DFT results

Compound & Symmetry & Case & Theory & Remark & Result & experiment \\
\hline
Fe$_{3}$Co$_{3}$PdNi$_{5}$ & Pmm2 & - & EAM (force field) & - & Voigt–Reuss–Hill shear modulus 56.86 GPa; Hill-averaged Young's modulus 152.1 GPa; ν (Hill average) 0.338; longitudinal sound velocity v$_{l}$ (polycrystalline) 5.096 km/s; polycrystalline shear wave velocity 2.523 km/s; θ$_{D}$ from elastic constants 373.2 K & - \\
Cu$_{3}$Li & Pm$\bar{3}$m & - & DFT-PBEsol & - & volume per atom 11.6 Å³/atom & - \\
SrTiSb2 & R-3m & - & DFT-PBEsol & - & mean density of states in a window of roughly ±0.2 eV centred on E$_{F}$ 0.389 states/eV per atom; avg. Fermi velocity v$_{F}$ 4.241 10⁵ m/s & - \\
SrLi$_{2}$SiTe$_{4}$ & P$\bar{4}$2$_{1}$m & - & PET-OMAD-S (machine-learned potential) & - & highest Γ-point phonon frequency of the simulation cell 391.3 cm^-1; energy relative to the I$\bar{4}$2m ordering 259.6 meV/atom & - \\
Zn$_{4}$SSe$_{2}$Te & Pmm2 & at 1 GPa & DFT-PBEsol & without LO-TO splitting & highest optical phonon frequency at Γ 308 cm^-1 & - \\
WMo$_{2}$S$_{3}$Se$_{3}$ & Cm & - & GFN1-xTB (tight binding) & doubtful: it relaxed to a cell whose proportions differ from the given one's by over 8% & volume per atom 18.4 Å³/atom & - \\
HSbS$_{2}$ & C2/m & - & DFT (LDA) & - & ΔH$_{f}$ -0.31 eV/atom & - \\
BaMn$_{2}$In$_{2}$ & I4/mmm & - & DFT-PBEsol & - & calculated band gap E$_{g}$ 0.00 eV & - \\
ordered In$_{0.25}$Ga$_{0.75}$S & R3m & - & PET-OMAD-S+D3(BJ) (machine-learned potential) & - & volume per atom 21.3 Å³/atom & - \\
SrSb$_{4}$O$_{6}$Br$_{2}$ & I4/mmm & - & r²SCAN+D3(BJ) & - & hole conductivity effective mass (directional harmonic mean) 1.080 m₀ & - \\
Cs$_{2}$UO$_{2}$Cl$_{4}$ (caesium uranyl chloride) & C2/m & +2.25% biaxial strain in the (001) plane, other dimensions held & DFT-r2SCAN & without LO-TO splitting & highest optical phonon frequency at Γ 911 cm^-1 & unstrained Cs2UO2Cl4 (C2/m): highest zone-centre phonon 922 cm⁻¹ (infrared spectroscopy) \\
Pr$_{2}$Fe$_{2}$O$_{3}$Se$_{2}$ & I4/mmm & - & DFT-HSE06 & doubtful & calculated band gap E$_{g}$ 1.05 eV & - \\